{"compound": "Y4ScSb5", "space_group": "I4/m", "method": "SevenNet-l3i5 (machine-learned potential)", "bulk modulus [GPa]": 61}
{"compound": "Sc3S2", "space_group": "R-3c", "method": "SevenNet-0 (machine-learned potential)", "bulk modulus [GPa]": 78}
{"compound": "Sc3Zr", "space_group": "P4/mmm", "method": "PET-OMat-S (machine-learned potential)", "bulk modulus [GPa]": 57}
{"compound": "CoPt2Pd", "space_group": "R-3m", "method": "PBEsol", "bulk modulus [GPa]": 248}
{"compound": "Cs2PdTe2", "space_group": "Pbam", "method": "HISS", "bulk modulus [GPa]": 23}
{"compound": "Y4AuAl3", "space_group": "P4/mmm", "method": "PET-MAD-S 1.6 (machine-learned potential)", "bulk modulus [GPa]": 66}
{"compound": "Sr3As2", "space_group": "P-3m1", "method": "r2SCAN", "remark": "doubtful: it relaxed to a cell whose proportions differ from the given one's by over 8%", "bulk modulus [GPa]": 25}
{"compound": "LaYAuZn", "space_group": "P4mm", "method": "PET-MAD-S 1.6 (machine-learned potential)", "bulk modulus [GPa]": 64}
{"compound": "HfZr2AlC", "space_group": "Cmc2_1", "method": "PET-OMat-S (machine-learned potential)", "bulk modulus [GPa]": 128}
{"compound": "InGaAl2S6", "space_group": "R3", "method": "PET-OMat-S (machine-learned potential)", "bulk modulus [GPa]": 84}
{"compound": "BaHfAs2", "space_group": "R-3m", "method": "PBEsol", "bulk modulus [GPa]": 70}
{"compound": "ScPO4", "space_group": "Cmcm", "method": "r2SCAN", "bulk modulus [GPa]": 103}
{"compound": "MgAuAg3", "space_group": "Cmcm", "method": "EAM (force field)", "remark": "doubtful: it relaxed to a cell whose proportions differ from the given one's by over 8%", "bulk modulus [GPa]": 94}
{"compound": "Hf8C2N3", "space_group": "C2/m", "method": "PET-OMat-S (machine-learned potential)", "bulk modulus [GPa]": 177}
{"compound": "In2NSb", "space_group": "Pmc2_1", "method": "r2SCAN", "bulk modulus [GPa]": 72}
{"compound": "NiWO4", "space_group": "P2_1/c", "method": "PET-OMat-S (machine-learned potential)", "bulk modulus [GPa]": 162, "observed": "NiWO4 (monoclinic wolframite, P2/c): bulk modulus 137 GPa (powder, high-pressure synchrotron XRD)"}
{"compound": "CdCo2F6", "space_group": "P-31m", "method": "PBEsol", "bulk modulus [GPa]": 90}
{"compound": "Ti5Co7", "space_group": "P-3m1", "method": "PBEsol", "bulk modulus [GPa]": 205}
{"compound": "AgZnHgGaS2Se2", "space_group": "Cm", "method": "PBEsol", "bulk modulus [GPa]": 58}
{"compound": "Rh2Ir5Pt", "space_group": "C222", "method": "PBEsol", "bulk modulus [GPa]": 354}
{"compound": "GaAl3P2Sb2", "space_group": "Cm", "method": "HSE06", "bulk modulus [GPa]": 69}
{"compound": "Ni2Pd4AgBi", "space_group": "P4/mmm", "method": "r2SCAN", "bulk modulus [GPa]": 140}
{"compound": "NbNi2Al3", "space_group": "P4/mmm", "method": "PBEsol", "bulk modulus [GPa]": 166}
{"compound": "Sc3Pd2", "space_group": "P4/mbm", "method": "PET-MAD-S 1.6 (machine-learned potential)", "bulk modulus [GPa]": 83}